With GGA-PBE, we obtain for ordered ZrGe0.75Sn0.25 (space group #156) (+1.2% (0001) biaxial strain) a calculated Eg of 0.00 eV.
With GGA-PBEsol, we obtain for Sr2GaVO6 (space group #225) a calculated Eg of 1.43 eV.
With PBE0, we obtain for nevskite (BiSe) a calculated Eg of 0.75 eV.
Calculations on cubic CoZrF6 with GGA-PBE yield a calculated Eg of 0.00 eV.
Calculations on HfSnO4 (space group #65) ((001) plane strained biaxially by +2.4%, remaining dimensions unchanged) with GGA-PBE yield a calculated Eg of 1.88 eV.
With HSE, we obtain for BiSi2NbO8 (space group #119) a calculated Eg of 2.11 eV.
Calculations on Zr2N2O (space group #139) with GGA-PBE yield a calculated Eg of 1.60 eV.
With GW (G0W0@LDA), we obtain for matlockite (PbFCl) (space group #129) a calculated Eg of 5.35 eV. As measured, it has a band gap of 5.2 eV (single crystal, reflection spectroscopy).
With r²SCAN, we obtain for YGaN2 (space group #115) (uniaxial [001] strain of +1.5%) a calculated Eg of 0.79 eV.
With r²SCAN, we obtain for K3BiCl6 (space group Fm-3m) a calculated Eg of 4.49 eV.
With rSCAN, we obtain for BaCl2 (space group #62) a calculated Eg of 5.50 eV.
With RPBE, we obtain for La4O4SSe (space group #10) a calculated Eg of 2.85 eV.
Calculations on MoNbSeTe3 (space group #156) with rev-vdW-DF2 yield a calculated Eg of 0.00 eV.
Calculations on MnFe2Pt4Ni5 (space group #25) (+2% (100) biaxial strain) with LDA yield a calculated Eg of 0.00 eV.
With GGA-PBE, we obtain for Li2SnO2 (space group #164) a calculated Eg of 0.80 eV.
Calculations on ordered Ge0.25Si0.75O2 (space group #65) ((010) plane strained biaxially by +3%, remaining dimensions unchanged) with HSE06@PBE yield a calculated Eg of 4.71 eV.
With GGA-PBE, we obtain for PbSO3 (space group #11) (uniaxial [001] strain of -2%) a calculated Eg of 3.39 eV.
Calculations on Hf2SSeTe2 (space group P3m1) with rVV10 yield a calculated Eg of 0.00 eV.
Calculations on ordered MgS0.25Se0.25Te0.5 (space group #39) with PBE0@PBE yield a calculated Eg of 3.69 eV.
With GGA-PBE, we obtain for In2GaSb2As (space group #8) a calculated Eg of 0.00 eV.
With GGA-PBEsol, we obtain for TiTaO4 (space group #113) (-0.75% (001) biaxial strain) a calculated Eg of 0.00 eV.
With HSE06@PBE, we obtain for Si2N2O (space group Cmc21) (+1% biaxial strain in the (001) plane) a calculated Eg of 6.36 eV.
With HSE, we obtain for Cr3Te4 (space group C2/m) (spins alternating (010) planes) a calculated Eg of 0.00 eV.
With GGA-PBEsol, we obtain for BaFe2PAs (space group #107) (-3% (110) biaxial strain) a calculated Eg of 0.00 eV.
Calculations on Bi2S3 (space group #166) (lattice fixed to that of Bi2Se3) with PBE0 yield a calculated Eg of 1.94 eV. Experiment gives unstrained Bi2S3 (orthorhombic, Pnma) a band gap of 1.3 eV.
With HSE06@PBE, we obtain for Cs3ZnBr5 (space group I4/mcm) a calculated Eg of 4.92 eV.
Calculations on MnCo6Pt (space group #123) with PBE+rVV10L yield a calculated Eg of 0.00 eV.
Calculations on GeSi2N4 (space group #6) ((100) plane strained biaxially by -3.6%, remaining dimensions unchanged) with HSE06@PBE yield a calculated Eg of 5.96 eV.
With r²SCAN, we obtain for LiLaCu4Ge4 (space group #99) a calculated Eg of 0.00 eV.
With GGA-PBE, we obtain for ordered Sn0.5Ge0.5S0.5Te0.5 (space group #8) (uniaxial [010] strain of -2%) a calculated Eg of 0.38 eV.
Calculations on β-NaBH4 (space group #137) (initial space group P-421c) with GW (G0W0@PBEsol) yield a calculated Eg of 9.06 eV.
Calculations on LiBiO3 (space group #148) (lattice fixed to that of LiNbO3) with GGA-PBEsol yield a calculated Eg of 1.48 eV. As measured, unstrained LiBiO3 (Pccn) has an optical gap of 1.8 eV (diffuse reflectance).